Crystal  Space group  Case  Theory  Volume [Å³/atom]  experiment
GeBiSb3Te7  P3m1  -2.4% biaxial strain in the (0001) plane  rev-vdW-DF2  31  -
SnSi2O6  C2, #5  under uniaxial strain of +1% in the [100] direction  PET-OMAD-S (machine-learned potential)  14  -
TiMoRhCo  Pmmm, #47  under 7.5 GPa  DFT-PBE  13  -
PbSiGe2  P-4m2  -1% biaxial strain in the (001) plane  DFT-PBEsol  26  -
Al4Ga4P5As3  Cm, #8  -  PET-OMat-S (machine-learned potential)  22  -
CdZrN2  R-3m, #166  -  PW91  13  -
MgZnO2  P-4m2, #115  under 8 GPa  rigid-ion Morse (force field)  11  -
Pb3S2Se  P-3m1, #164  -  PET-OMAD-S (machine-learned potential)  27  -
Sn6SSe2Te3  C2/m, #12  ε_biax = +1% in the (001) plane  PET-OMAD-S (machine-learned potential)  28  -
InGa3Se3S  P3m1  +1.5% uniaxial strain along [0001]  r2SCAN+rVV10  25  -
Ge3ZrO8  Amm2, #38  -  SevenNet-l3i5 (machine-learned potential)  11  -
In4O4SeS  P-6m2, #187  ε_biax = +1% in the (0001) plane  DFT (LDA)  15  -
Cu2ZnSnSe4  Pmm2, #25  -  PET-OMat-S (machine-learned potential)  24  Cu2ZnSnSe4 (I-42m): volume 22.93 Å³/atom (diffraction)
CaSnHf2O6  Amm2  -  DFT-PBE  14  -
wurtzite AlSb  -  -  PET-OMAD-S (machine-learned potential)  29  AlSb (F-43m): volume 28.86 Å³/atom (diffraction)
ZrHfO4  P-4m2  -  CHGNet 0.3.0+D3(BJ) (machine-learned potential)  11  -
antifluorite Na2Se  Fm-3m, #225  under uniaxial strain of +2% in the [001] direction  MS2  26  unstrained Na2Se (Fm-3m): volume 26.31 Å³/atom (diffraction)
Al4Se3S  P3m1, #156  ε_biax = +1.6% in the (0001) plane  r2SCAN+D3(BJ)  25  -
Pb3CGe2  I-4m2, #119  -  r2SCAN+rVV10  27  -
bcc Fe  Im-3m, #229  -  DFT (LDA)  11  volume 11.78 Å³/atom (298 K, diffraction)
Ba4MgZnAs4  I222, #23  ε_biax = -2.25% in the (001) plane  DFT-PBE  31  -
TaCuAl10  R-3  -  PET-OMat-S (machine-learned potential)  16  -
NbSSe  P-3m1, #164  P-3m1 chemical order, 10% hetero-pairs  PBE+D3(BJ)  20  -
Li3Cd  Fm-3m, #225  under uniaxial strain of -1.5% in the [111] direction  DFT (LDA)  16  -